[Meep, on r2SCAN with the gap of HSE06] monoclinic AgCuNiSnO4 (space group P2/m): wire-grid polarisation extinction ratio for 248 nm light = 34.7 dB, transmission of the wire grid at 248 nm = 44 %
[DFT (PBEsol)] Nd3CuSi3 (space group Imm2): bulk modulus = 84 GPa
[r2SCAN meta-GGA] cubic ordered Mg0.75Hg0.25Te (space group P-43m): aa component of the lattice thermal conductivity tensor at 300 K (BTE with r2SCAN force constants) = 2.54 W/(m·K), component of the lattice thermal conductivity tensor along b at 300 K (DFT-r2SCAN, BTE) = 2.54 W/(m·K), r2SCAN BTE lattice thermal conductivity along c at 300 K = 2.54 W/(m·K), Λ_50 at 300 K (phonon BTE, r2SCAN) = 27.6 nm, average LTC at 300 K excluding isotope scattering, from r2SCAN Boltzmann transport calculations = 2.59 W/(m·K), four-phonon (4ph) share of scattering among the phonons responsible for heat transport at 300 K from the Peierls–Boltzmann equation in r2SCAN = 24.4 %
[r2SCAN meta-GGA] orthorhombic SrGe6N8 (space group Imm2): high-frequency dielectric constant ε_∞ (r2SCAN) = 5.01
[r2SCAN with the gap of HSE06, with independent particles] monoclinic BaC2 (barium dicarbide) (space group C2/c): film extinction coefficient at 248 nm = 0.31, thin-film refractive index (n) at λ = 248 nm = 2.26
[r2SCAN meta-GGA] body-centered cubic molybdenum, no spin: volume = 15.6 Å³ per atom [experiment: Mo (Im-3m): volume 15.57 Å³/atom (diffraction)]
[r2SCAN meta-GGA] cubic neodymium terbium selenide (Nd6TbSe8) (space group Fm-3m): volume = 28.0 Å³ per atom
[r2SCAN meta-GGA] rhombohedral Si2BAs (space group R3m): ρ_calc = 3.48 g/cm3, ΔE vs. competing phases = 193 meV per atom, cohesive energy per atom = 4.52 eV/atom